{"compound": "ordered HgIn0.5Al0.5I2", "space_group": "P1, no. 1", "method": "hybrid DFT (HSE06)", "calculated band-gap energy [eV]": 2.56}
{"compound": "ordered Sr2TeBr0.5Cl1.5", "space_group": "Cm, no. 8", "method": "DD-RSH-CAM", "calculated band-gap energy [eV]": 4.71}
{"compound": "Ca2TaO4", "space_group": "I4/mmm", "system": "at 2 GPa", "method": "hybrid DFT (HSE06)", "calculated band-gap energy [eV]": 0.00}
{"compound": "PdGeS4", "space_group": "P2/m", "system": "at 4 GPa", "method": "DFT-LDA", "calculated band-gap energy [eV]": 0.00}
{"compound": "YPdHgGe2", "space_group": "I-4m2, no. 119", "system": "using the YPdZnGe2 cell parameters", "method": "hybrid DFT (HSE06)", "calculated band-gap energy [eV]": 0.00}
{"compound": "β-Y2Si2O7", "space_group": "C2/m, no. 12", "system": "-1% equibiaxial strain in (001)", "method": "HISS", "calculated band-gap energy [eV]": 7.60}
{"compound": "NaAlHf2O6", "space_group": "R3", "method": "GW (G0W0@HSE06)", "calculated band-gap energy [eV]": 7.63}
{"compound": "HfZrSb", "space_group": "C2/c, no. 15", "method": "DFT (r2SCAN)", "calculated band-gap energy [eV]": 0.00}
{"compound": "rock-salt CaTe", "space_group": "Fm-3m, no. 225", "method": "PBE0", "calculated band-gap energy [eV]": 3.08, "observed": "optical gap = 4.1 eV"}
{"compound": "HfTiS4", "space_group": "C2/c", "method": "optB88-vdW", "calculated band-gap energy [eV]": 0.41}
{"compound": "1T-HfS2", "space_group": "P-3m1", "system": "at 2 GPa", "method": "GW (G0W0@PBE)", "calculated band-gap energy [eV]": 1.80, "observed": "HfS2 (P-3m1) at ambient pressure: band gap = 2.0 eV (indirect)"}
{"compound": "LuGa4AlP6", "space_group": "P3m1, no. 156", "method": "HISS", "calculated band-gap energy [eV]": 2.05}
{"compound": "ordered In0.2Ga0.8Sb", "space_group": "R3m, no. 160", "system": "under 6 GPa", "method": "hybrid DFT (HSE06)", "calculated band-gap energy [eV]": 0.89}
{"compound": "CuAgHgSnS4", "space_group": "I-4, no. 82", "method": "DFT (r2SCAN)", "remark": "doubtful: the gap is so narrow that the bands may be crossed or inverted", "calculated band-gap energy [eV]": 0.02}
{"compound": "LiYTe2", "space_group": "P3m1", "method": "WC", "calculated band-gap energy [eV]": 1.27}
{"compound": "AgGa2Zn5", "space_group": "I4/mmm, no. 139", "method": "hybrid DFT (HSE06)", "calculated band-gap energy [eV]": 0.00}